DFT results

DFT-PBEsol run on Sc4SnC2Sb (P-6m2) finished: electronic density of states near the Fermi level (within about 0.4 eV) = 0.326 states/eV per atom
r2SCAN+D3(BJ) run on D022 VPt3 (I4/mmm), Li substituting for Pt (site 2 of 2), 1 in 24 finished: electronic density of states near the Fermi level (within about 0.4 eV) = 0.804 states/eV per atom, spin polarization near EF = 38.15 %, total spin moment ms of the cell = 8.276 μ_B, largest on-site spin moment = 1.416 μ_B
MACE-MPA-0 (machine-learned potential) run on Cd3Hg3S2Te4 (Pm), Sb substituting for Te (site 3 of 4), 1 in 8 finished: substitutional energy = 1.15 eV
DFT-PBEsol run on VNi intermetallic, (110) film, approximately 9 Å thick, {100} in cubic notation, with cobalt replacing the outermost nickel finished: ⟨dNN⟩ = 2.450 Å, geometric thickness (center to center of the outermost atoms) = 7.065 Å, dNN between a substituted site and the rest of the film = 2.424 Å
DFT (LDA) run on hafnium tungsten titanium carbide Hf2WTiC4 (R3m), (11-20) facet, 4.7 Å thick finished: electronic density of states near the Fermi level (within about 0.2 eV) = 0.498 states/eV per atom
MACE-MPA-0 (machine-learned potential) run on Fe5Pt intermetallic (R-3m), (11-20) facet, 3.9 Å thick (remark: not the ground state) finished: surface energy per unit area = 1.13 J/m2
DFT (r2SCAN) run on Zr2N2O (C2/m), (010) surface, 6.4 Å film finished: surface energy per unit area = 1.33 J/m2
SevenNet-l3i5 (machine-learned potential) run on KPrTe4 (P4/nbm) finished: atomic volume = 36.7 A^3/atom [observed: volume = 34.89 Å³/atom (diffraction)]
r2SCAN+rVV10 run on Sn2InSbTe5 (Cmc21), sheet, 1-layer finished: orientationally averaged effective hole mass (harmonic average) = 0.575 m₀
r2SCAN+rVV10 run on Ba2AgCu intermetallic (P21/m) finished: E_form = -0.08 eV/atom
r2SCAN+rVV10 run on HfNiAl5 (P4/mmm), Zr substituting for Hf, 1 in 4 finished: electronic density of states near the Fermi level (within about 0.4 eV) = 0.348 states/eV per atom
HSE06@PBE run on Na4HgP2 (R-3m) finished: calculated lowest direct band-gap energy E_dir = 1.804 eV
DFT (r2SCAN) run on manganese iridium nitride Mn2IrN (P-6m2), (11-20) facet, 11.9 Å thick (remark: doubtful: the cells may be in different spin or electronic states, so their differences needn't come from the stated change) finished: vacuum work function = 4.13 eV
DFT (r2SCAN) run on silver zinc gallium sulfide AgZnGaS3 (Cm), (010) facet, 5.7 Å thick finished: calculated lowest direct band-gap energy E_dir = 2.287 eV
hybrid DFT (HSE06) run on LaNbO4 (I41/a), Ru substituting for Nb, 1 in 8 (remark: doubtful) finished: calculated largest spacing between adjacent energy levels near the Fermi level = 1.839 eV [observed: LaNbO4 (C2/c): optical gap = 4.35 eV (from a fit that allows for excitons, at an unstated temperature, by diffuse reflectance, on a powder)]
DFT (r2SCAN) run on sodium ruthenium bismuth oxide NaRuBi2O6 (R3), oxygen-site selenium (3-fold site), 1-in-18 replacement finished: substitutional energy = 2.72 eV
rVV10 run on MgTaRuIr intermetallic (F-43m), neutral tantalum-on-ruthenium antisite defect, pure-element reservoirs, 32-atom supercell (remark: doubtful: it includes the strain energy of another functional's geometry) finished: formation energy = 2.89 eV
DFT (r2SCAN) run on Ag4Cu intermetallic (P4/mmm), (110) facet, 8.0 Å thick finished: surface energy per unit area = 1.07 J/m2
hybrid DFT (HSE06) run on Ag12InSn3 intermetallic (P4/mmm), neutral silver vacancy (site 2 of 5), pure-element reservoirs, 32-atom supercell (remark: doubtful: it includes the strain energy of another functional's geometry) finished: formation energy = 0.65 eV
HISS run on Ca10LiIn intermetallic (P-1) finished: atomic volume = 40.1 A^3/atom
DFT (r2SCAN) run on Mo3ReS4Se4 (Imm2) finished: electronic density of states near the Fermi level (within about 0.4 eV) = 0.228 states/eV per atom
r2SCAN+D3(BJ)-ATM+SOC run on titanium(IV) telluride (TiTe2) (P63mc), sheet, 4 ML finished: electronic density of states near the Fermi level (within about 0.2 eV) = 0.442 states/eV per atom
DFT (LDA) run on Sc2RhPd intermetallic (P4/mmm) finished: electronic density of states near the Fermi level (within about 0.4 eV) = 0.632 states/eV per atom
DFT-PBEsol run on LaAg2Zn2 intermetallic, (100) film, thickness: approx. 8 Å, indexing: ordered cell finished: a = 4.262 Å, unit cell dimension b = 11.05 Å, ⟨dNN⟩ = 2.659 Å, geometric thickness (center to center of the outermost atoms) = 6.506 Å